DFT (LDA) gives NiCu10Al3 (P3m1) (at 16 GPa) (remark: doubtful) a density of states N(E) averaged over approximately E$_F$ ± 0.4 eV of 0.379 states/eV per atom.
DFT-PBEsol predicts that ordered ZnTe<sub>0.25</sub>S<sub>0.25</sub>Se<sub>0.5</sub> (Cm, #8) (-1.2% uniaxial strain along [010]) has an E$_{strained}$ − E$_{unstrained}$ of 0.987 meV/atom and a uniaxial stress (+ tensile, − compressive) of -0.992 GPa.
DFT-PBEsol gives MnFe$_3$Pt (#107) (remark: doubtful) a density of states N(E) averaged over approximately E$_F$ ± 0.2 eV of 1.117 states/eV per atom.
DFT-PBEsol gives IrRh$_6$In (#123) a compression modulus of 262 GPa.
PET-MAD-S 1.6+D3(BJ) (machine-learned potential) gives Cd2Mg3S3Se2 (Imm2) (-0.8% biaxial strain in the (010) plane) an atomic volume of 24.4 Å³/atom.
DFT-PBEsol predicts that ScBiO$_4$ (#65) (4 GPa) has an atomic volume of 12.5 Å³/atom.
HISS predicts that tantalum monoarsenide (#109) has a computed electronic band gap of 0.00 eV.
MS1 gives WC-type molybdenum monophosphide ((11$\bar{2}$0) biaxial strain, ε = +1%) an atomic volume of 14.5 Å³/atom. When unstrained MoP (P-6m2) is measured, the volume is 14.35 Å³/atom (diffraction).
DFT-PBEsol predicts that CaAu$_4$In$_2$Sn (#166) has a density of states N(E) averaged over approximately E$_F$ ± 0.2 eV of 0.361 states/eV per atom.
BLYP predicts that Ta2NbW2V4 (C2/m) (remark: doubtful: it includes the strain energy of another functional's geometry) has a formation enthalpy of 0.00 eV/atom.
DFT (r2SCAN) predicts that RbFeSe$_2$ (#15) has a computed electronic band gap of 1.01 eV.
hybrid DFT (HSE06) predicts that TiFeN (#129) (90° magnetic spiral) has a magnetic moment of 0.00 μB/atom.